{"formula": "nitratine (sodium nitrate)", "sg": "R-3c", "case": "point defect Si_N, on 1 of 6 sublattice sites", "xc": "r2SCAN meta-GGA", "net spin magnetization integrated over the cell [μ_B]": 1, "largest local magnetic moment (spin contribution) [μ_B]": 0.223}
{"formula": "germanium", "xc": "PET-MAD-S 1.6 (machine-learned potential)", "volume per atom [Å³/atom]": 23.0, "experiment": "volume = 22.64 Å³/atom (298 K, diffraction)"}
{"formula": "HfZrSeS3O2", "case": "sheet", "xc": "HSEsol", "remark": "doubtful", "EA [eV]": 3.65}
{"formula": "Mg5AgAuZn5", "sg": "Pm", "xc": "DFT (PBE)", "volume per atom [Å³/atom]": 18.3}
{"formula": "LiMnPO4", "sg": "I-4", "case": "(100) surface, 9.7 Å film", "xc": "DFT (PBEsol)", "largest local magnetic moment (spin contribution) [μ_B]": 3.839}
{"formula": "2H-tungsten telluride", "case": "nanosheet, N = 4 layers", "xc": "PBE+rVV10L", "ionization potential [eV]": 4.67}
{"formula": "Ti4Al3Si5", "sg": "Cm", "xc": "DFT (PBEsol)", "mean Si–neighbor distance (8 nearest neighbors) [Å]": 2.630, "mean Al–neighbor distance (8 nearest neighbors) [Å]": 2.650}
{"formula": "SnHfO3", "sg": "R-3", "xc": "DFT-LDA", "remark": "doubtful: it includes the strain energy of another functional's geometry", "formation energy [eV per atom]": -2.80}
{"formula": "CuIn2PS2(100) slab", "sg": "I-4m2", "case": "film thickness 8.0 Å", "xc": "DFT (PBEsol)", "ionization potential [eV]": 4.84}
{"formula": "Pt2GeSi", "sg": "Pm", "case": "point defect Si_i⁰, supercell size: 32 atoms", "xc": "r2SCAN meta-GGA", "largest displacement magnitude among host-lattice atoms [Å]": 1.567}
{"formula": "rutile-type ZrO2", "sg": "P42/mnm", "xc": "HSE06@PBE", "calculated width of the largest electronic gap close to EF [eV]": 5.605, "calculated energy gap between occupied and unoccupied states [eV]": 5.605, "experiment": "ZrO2 (phase not stated): band gap = 5.8 eV"}
{"formula": "BiRuO3", "sg": "R3c", "xc": "DFT-LDA", "remark": "doubtful", "density of states within about 0.4 eV of the Fermi energy [states/eV per atom]": 0.632}
{"formula": "PdNiGeSi", "sg": "P21", "case": "point defect Cu_Ni, on 1 of 8 sublattice sites", "xc": "AM05", "density of states within about 0.4 eV of the Fermi energy [states/eV per atom]": 0.350}
{"formula": "PdNi", "sg": "P-3m1", "case": "(10-10) surface, 4.6 Å film", "xc": "DFT-LDA", "net spin moment [μB/atom]": 0.53}
{"formula": "In3Al2As2Sb3", "sg": "Imm2", "xc": "PET-OMat-S (machine-learned potential)", "Debye temperature from elastic constants [K]": 234.6}
{"formula": "titanium monosilicide", "sg": "Cmmm", "xc": "DFT (PBEsol)", "density of states within about 0.2 eV of the Fermi energy [states/eV per atom]": 0.540, "mean carrier speed at the Fermi energy [10⁵ m/s]": 4.407}
{"formula": "LaLuRh6B4", "sg": "P6/mmm", "xc": "DFT (PBE)", "formation energy [eV per atom]": -0.68}
{"formula": "Al6TeS2Se3", "case": "nanosheet", "xc": "PET-MAD-S 1.6+D3(BJ) (machine-learned potential)", "formation energy [eV per atom]": -0.78}
{"formula": "Hf3Zr3N4O6", "sg": "Cm", "xc": "MACE-MPA-0 (machine-learned potential)", "formation energy [eV per atom]": -2.79}
{"formula": "IrPtO4", "sg": "P-3m1", "case": "under -1.6% of biaxial strain in the (0001) plane", "xc": "PBE+D3(BJ)", "a [Å]": 3.094, "c-axis lattice parameter [Å]": 8.518}
{"formula": "PtGe4(001) slab", "sg": "P4/nbm", "case": "film thickness 9.7 Å", "xc": "PET-MAD-S 1.6 (machine-learned potential)", "surface energy per unit area [J m-2]": 0.67}
{"formula": "Ti3Co3Ge2Si", "sg": "P3", "case": "neutral Ge vacancy (next to 3 Co and 6 Ti), 27-atom cell, from the pure elements", "xc": "DFT (PBEsol)", "energy of formation [eV]": 3.21}
{"formula": "TaNbAl6", "sg": "C2/m", "case": "point defect Vac_Al⁰ (next to 8 Al, 3 Nb and 1 Ta), vs. pure elements, 24 atoms/cell", "xc": "DFT (PBE)", "energy of formation [eV]": 2.65}
{"formula": "IrO2", "sg": "P42/mnm", "xc": "r2SCAN+D3(BJ)", "volume per atom [Å³/atom]": 10.5, "experiment": "volume = 10.68 Å³/atom (diffraction)"}